Computed values

Al$_2$BP$_3$O$_{12}$ [C2]; DFT (r2SCAN) (remark: without LO-TO splitting); highest phonon wavenumber at q = 0 (without LO–TO splitting) 1228 cm-1
Nb6PbBi [Pm-3]; DFT (r2SCAN); cell volume per atom 19.2 Å³/atom
SrHg$_2$Cd [Fm$\bar{3}$m], wavelength: 633, thickness: 10; PBEsol, from the optical spectrum; conduction-electron plasma energy 6.25 eV
CsAs [P$\bar{6}$2m]; r2SCAN+rVV10; calculated Kane energy parameter of the lowest vertical band-to-band transition 0.00 eV; calculated absorption onset relative to the band gap 0.24 eV
double perovskite Sr$_2$ScTaO$_6$ [P2$_1$/c]; DFT (r2SCAN); incompressibility 165 GPa
NiCrF$_6$ [R$\bar{3}$]; derived from harmonic phonons (r2SCAN+U, with PBE+U's Born charges); r2SCAN+U lattice heat capacity per unit volume at 298 K in the harmonic approximation 2.86 MJ/(m³·K)
CrB-type ScSi [Cmcm]; DFT (r2SCAN); E$_{form}$ -0.87 eV per atom
SnSe [P21/m]; hybrid DFT (HSE06); calculated band gap 0.49 eV [expt.: SnSe (Pnma): band gap 0.88 eV (polycrystal, 95% dense, UV-Vis-NIR reflectance)]
Sc4Sn2Ge [I-42d]; DFT (r2SCAN); cell volume per atom 22.6 Å³/atom
Sc$_2$Zr$_3$S$_7$ [P$\bar{1}$]; DFT-PBEsol; net magnetic moment μ 0.00 μB/atom
NaHSe [R$\bar{3}$m]; r2SCAN+rVV10; net magnetic moment μ 0.00 μB/atom
HfN$_2$ [I4/mcm]; DFT (r2SCAN); mass density 11.74 g/cm³; energy relative to competing phases 495 meV atom⁻¹; cohesive energy E$_c$ 6.28 eV per atom; DOS at E$_F$ 0.11 per eV per atom